cubic SrTiO<sub>3</sub> (100)/trigonal La<sub>2</sub>O<sub>3</sub> (0001) by r²SCAN+rVV10 with HSE06 band edges => VBM of the film relative to the substrate -0.280 eV, CBM of the film relative to the substrate -2.22 eV
Rh (001) on rutile-type SnO<sub>2</sub> (100) by r²SCAN+rVV10 (remark: this method failed a lab check: a work of adhesion's change between two substrates) => reversible work per unit area to separate the interface into two free surfaces 2.22 J/m2, metal–substrate work of adhesion W<sub>a</sub> (not exceeding 2σ_metal) 2.22 J/m2, equilibrium contact angle 106 deg
film of tetragonal VNi<sub>3</sub> (001) on fcc Cu (110), lattice match 4 by r²SCAN+rVV10 => work per unit area to separate the interface into two free surfaces 3.79 J/m2, shortest film–substrate distance 2.25 Å, work function of the film minus that of the substrate 0.307 eV
film of cubic Fe (100) on cubic MgS (100) by r²SCAN+rVV10 => shortest film–substrate distance 2.45 Å, interface dipole potential 0.873 eV
Sr<sub>3</sub>Ir/Al<sub>2</sub>O<sub>3</sub> interface by r2SCAN (remark: a learned potential made the glass; this method failed a lab check: effective work function on HfO₂) => effective metal work function 3.26 eV
film of cubic CsF (100) on orthorhombic SrN<sub>6</sub> (011), lattice match 2 by r²SCAN+rVV10 => work per unit area to separate the interface into two free surfaces 0.301 J/m2, shortest film–substrate distance 2.33 Å, interface dipole potential -1.07 eV
cubic SrF<sub>2</sub> (111)/hexagonal CaIn<sub>2</sub>P<sub>2</sub> (0001), lattice match 3 by r²SCAN+rVV10 with HSE06 band edges => VBM of the film relative to the substrate -6.23 eV, CBM of the film relative to the substrate 1.70 eV
NbSe<sub>2</sub>/1L MoTe<sub>2</sub> junction by r²SCAN+rVV10 => unrelaxed W<sub>sep</sub> 0.363 J/m2, interfacial separation d<sub>int</sub> 3.39 Å, work function Φ of the contact 5.80 eV, ΔE<sub>vac</sub> on adding the sheet -0.725 eV
film of rhombohedral RbNdS<sub>2</sub> (10-14) on cubic CdTe (110) by r²SCAN+rVV10 => work per unit area to separate the interface into two free surfaces 0.382 J/m2, shortest film–substrate distance 2.59 Å, interface dipole potential -1.12 eV
fcc Ni, ISPIN = 1 by r2SCAN => average volume per atom 10 Å³ per atom [experimental value: Ni (Fm-3m): volume = 10.94 Å³/atom (diffraction)]
film of rock-salt LiF (100) on cubic NaCl (100), lattice match 2 by r²SCAN+rVV10 => work per unit area to separate the interface into two free surfaces 0.235 J/m2, shortest film–substrate distance 2.56 Å, interface dipole potential -0.354 eV
film of orthorhombic LaInO<sub>3</sub> (100) on cubic ScF<sub>3</sub> (110) by r²SCAN+rVV10 => work per unit area to separate the interface into two free surfaces 2.12 J/m2, shortest film–substrate distance 1.98 Å, interface dipole potential -2.44 eV